Compound; Symmetry; Case; Theory; Remark; Result; experimental value
MgPb₄S₅; R3̄m; using the Pb₄CdS₅ cell parameters; HSE; -; lowest ω_opt(Γ) (< 0 if imaginary) 29.43 cm⁻¹; -
B1 zinc(II) selenide; -; biaxially strained by +3% in the (001) plane; WC; -; "electronic DOS in a window of about ±0.2 eV centered on the Fermi energy 0.372 states/eV per atom; Fermi-surface average of v_F 4.578 10⁵ m/s"; -
Au5GeSb; P4/mmm; -; MACE-MPA-0 (machine-learned potential); -; compression modulus 95 GPa; -
MgSSe₂TeZn₃; Cm; -; r²SCAN; -; ΔE_f -0.92 eV/atom; -
FeIn; Cmmm; -; r²SCAN; -; "cell parameter a 5.296 Å; b lattice parameter 9.192 Å; unit cell dimension c 4.582 Å; crystal density 7.623 g/cc; mean nearest-neighbour distance 2.684 Å; mean interatomic distance between indium and its 6 nearest neighbouring atoms 2.720 Å"; -
CdKNaTe₂; I4̄m2; -; HSE; -; effective mass of electrons 0.18 mₑ; -
MgPdZn₂; P4/mmm; -; r²SCAN; -; average volume per atom 14.9 Å³/atom; -
Cd₃Hg₃Se₂Te₄; Cm; +2.4% [010] uniaxial strain; CAM-B3LYP; -; computed minimum direct band gap 2.939 eV; -
CuInS2; R3m; -; PET-OMAD-S (machine-learned potential); -; compression modulus 67 GPa; CuInS2 (I-42d): bulk modulus 75 GPa
AlGa₂N₄Sc; I4̄; -; PET-MAD-S 1.6+D3(BJ) (machine-learned potential); without LO-TO splitting; ω_max(Γ) 692 cm⁻¹; -
magnesium selenide; P4₂/mnm; +1.6% equibiaxial strain in (100), other strain components zero; r²SCAN; -; "energy relative to the unstrained structure 4.491 meV atom⁻¹; average in-plane stress (tensile positive) 1.600 GPa"; -
CoNZn₃; P4/mmm; -; GGA-PBEsol; -; "C13 100.3 GPa; C33 338.4 GPa; C44 23.91 GPa; maximum site-projected spin moment 0.540 μB; Poisson's ratio (Hill) 0.399; polycrystalline P-wave velocity 4.790 km s⁻¹"; -